First-principles data

According to DFT-r2SCAN, rhombohedral La2Rh3Ga in #166 has a bulk modulus K of 121 GPa.
According to DFT-r2SCAN, trigonal CrNiAs2 in #164 has a shear elastic modulus of 58 GPa and a modulus of elasticity in tension of 148 GPa.
At the DFT-r2SCAN level, cubic La4Os6O19 in #197 shows a formation energy from the elements of -2.11 eV/atom.
At the DFT-r2SCAN level, cubic Ta3W13 in #221 shows a bulk modulus K of 299 GPa.
According to DFT-r2SCAN, orthorhombic AlSiCN in #26 has a crystallographic density Dx of 3.23 g/cm^3, a ΔE vs. competing phases of 197 meV/atom and a cohesive energy of 5.93 eV/atom.
According to DFT-r2SCAN, tetragonal NiTaO4 in #109 has a crystallographic density Dx of 7.93 g/cm^3, a ΔE vs. competing phases of 55 meV/atom and a cohesive energy of 6.19 eV/atom.
At the DFT-HSE06 level, cubic TiCoBi in #216 shows a calculated minimum direct energy gap of 2.17 eV.
According to r2SCAN+rVV10, anticotunnite sodium sulfide has a bulk modulus K of 33 GPa. Experimentally, Na2S (antifluorite, Fm-3m) has a bulk modulus of 49.4 GPa.
At the r2SCAN+rVV10 level, trigonal Cd3Te2S in #156 shows a bulk modulus K of 47 GPa.
According to DFT-r2SCAN, antiperovskite Mg3SbN has a shear elastic modulus of 68 GPa and a modulus of elasticity in tension of 162 GPa.
According to DFT-HSE06, tetragonal magnesium germanium phosphide in #122 has a calculated electronic band gap of 2.07 eV. In experiments on MgGeP2 (sphalerite, F-43m), the band gap is 2.0 eV.
At the r2SCAN+rVV10 level, tetragonal CuCd2GaTe4 in #121 shows a shear elastic modulus of 19 GPa and a modulus of elasticity in tension of 50 GPa.
At the DFT-r2SCAN level, the (110) surface of BaSrMo2O6 in Fm-3m shows a workfunction of 3.67 eV.
At the DFT-r2SCAN level, rhombohedral CdAl4As4S in #160 shows a shear elastic modulus of 38 GPa and a modulus of elasticity in tension of 97 GPa.
According to DFT-r2SCAN, tetragonal CaMn2Ge2 in #139 has a magnetic moment per atom of 0.00 μB/atom.
At the DFT-r2SCAN level, a (101) slab of tetragonal LiCu2PS4 in #121 shows an IP of 5.11 eV.
According to DFT-r2SCAN, tetragonal KNi2S2 in #139 has a crystallographic density Dx of 4.06 g/cm^3, a ΔE vs. competing phases of 41 meV/atom, a cohesive energy of 3.95 eV/atom and a total DOS at the Fermi energy of 0.58 per eV per atom.
At the r2SCAN+rVV10 level, tetragonal Hg2SnSe4 in #82 shows a formation energy from the elements of -0.32 eV/atom.
At the r2SCAN+rVV10 level, Na3AlTe3 in P21/c shows an average volume per atom of 30.6 Å3/atom. Measurements on Na3AlTe3 (P21/c) find a volume of 31.50 Å³/atom (diffraction).
According to DFT-r2SCAN, orthorhombic Pd2B in #58 has a crystallographic density Dx of 9.76 g/cm^3, a ΔE vs. competing phases of -32 meV/atom, a cohesive energy of 5.07 eV/atom and a total DOS at the Fermi energy of 0.26 per eV per atom. Experiment gives Pd2B (Pnnm) a density of 9.93 g/cm³ (orthorhombic, theoretical density from lattice).
At the DFT-r2SCAN level, cubic Si62BP in #215 (no spin) shows an average volume per atom of 19.8 Å3/atom.
At the DFT-HSE06 level, rhombohedral ordered In0.5Al0.5O in #166 (remark: without spin-orbit coupling) shows a calculated electronic band gap of 0.00 eV.
According to DFT-r2SCAN, rhombohedral Zn3In2Te6 in #146 has a bulk modulus K of 34 GPa.
At the DFT-r2SCAN level, a (118) slab of tetragonal Ta3Pd7Au2 in #139 shows a surface energy γ of 1.99 J m⁻².